DFT results

## Hf2VCr2N5 (R3m)
r2SCAN results
remark: doubtful: it includes the strain energy of another functional's geometry
formation energy: -1.33 eV/atom

## Er$_2$TeS (R$\bar{3}$m)
PET-OMat-S (machine-learned potential) results
shear modulus (Hill average): 32.22 GPa
Young's modulus (Hill average): 84.81 GPa
elastic constant C11: 114.0 GPa
elastic constant C12: 48.46 GPa
elastic constant C13: 62.13 GPa
elastic constant C33: 119.6 GPa

## Ba3CaAg4Se2Te2F4 (I4mm)
HSE06 results
computed band gap: 1.95 eV

## Kr (P63/mmc), at 1 GPa
HSE06+D3 results
lattice constant a: 3.921 Å
lattice constant c: 6.402 Å
density: 3.266 g/cm³
mean distance to the nearest neighbour: 3.921 Å
shortest distance from Kr to its first shell of neighbours: 3.921 Å
longest distance from Kr to its first shell of neighbours: 3.921 Å
expt.: Kr (P63/mmc): a = 4 Å (film, 26 K); Kr (solid, Fm-3m) at ambient pressure: density 2823 kg/m³ (solid at the melting point)

## MnGaAl (P42/mmc)
BEEF-vdW results
bulk modulus: 98 GPa

## iron monosilicide (FeSi) (P2$_1$/c), +0.8% uniaxial strain along [100]
PBEsol+DMFT results
largest lasting moment of a d shell in the paramagnet: 0.440 μB
largest instantaneous moment of a d shell: 1.683 μB
mass enhancement of the quasiparticles: 1.559

## n-decane (C$_{10}$H$_{22}$)
BEEF-vdW results
electron effective mass: 2.55 m_e

## CsLiHg$_4$Bi$_2$ (P3m1)
r2SCAN results
density of states within about 0.2 eV of the Fermi level: 0.236 states/eV per atom

## Al$_6$P$_3$AsSb$_2$ (P3m1), on the lattice of Ga6P3AsSb2
PET-MAD-S 1.6 (machine-learned potential) results
elastic constant C44: 34.17 GPa
Poisson's ratio (Hill average): 0.273
longitudinal speed of sound in a polycrystal: 5.934 km/s
transverse speed of sound in a polycrystal: 3.314 km/s
elastic Debye temperature: 384.1 K

## La$_4$PtO$_8$ (Cmmm)
PBEsol results
lowest optical phonon at the zone centre (negative if imaginary): -157.3 cm⁻¹
mean electronic relative permittivity: 5.769
long-wavelength refractive index (mean over directions): 2.402

## Hf$_3$Si$_3$N$_8$ (C2), +0.5% biaxial strain in the (001) plane
r2SCAN results
lattice constant a: 9.314 Å
lattice constant b: 7.373 Å
lattice constant c: 6.600 Å
density: 7.443 g/cm³
mean distance to the nearest neighbour: 1.796 Å
shortest distance from Si to its first shell of neighbours: 1.695 Å

## titanium aluminum carbide 312 (Ti$_3$AlC$_2$) (P6$_3$/mmc), -3% biaxial strain in the (11-20) plane
r2SCAN results
density of states within about 0.4 eV of the Fermi level: 0.285 states/eV per atom
energy relative to the unstrained cell: 29.31 meV/atom
mean in-plane stress, positive in tension: -12.93 GPa

## NiAgPd2Al2 (P3m1)
MACE-MPA-0 (machine-learned potential) results
lowest optical phonon at the zone centre (negative if imaginary): 97.04 cm⁻¹

## iron indium sulfide (FeIn$_2$S$_4$) (I$\bar{4}$), -0.5% biaxial strain in the (110) plane
PET-OMat-S (machine-learned potential) results
energy relative to the unstrained cell: 0.237 meV/atom
mean in-plane stress, positive in tension: -0.338 GPa

## MoPt$_3$ (I4/mmm)
PBEsol results
density of states within about 0.2 eV of the Fermi level: 0.780 states/eV per atom
mean Fermi velocity: 4.208 10⁵ m/s

## C$_3$H$_9$ClSi (P2$_1$/m), +2% biaxial strain in the (100) plane
rVV10 results
volume: 11.0 Å³/atom
expt.: unstrained C3H9ClSi (P21/m): volume 11.72 Å³/atom (157 K, diffraction)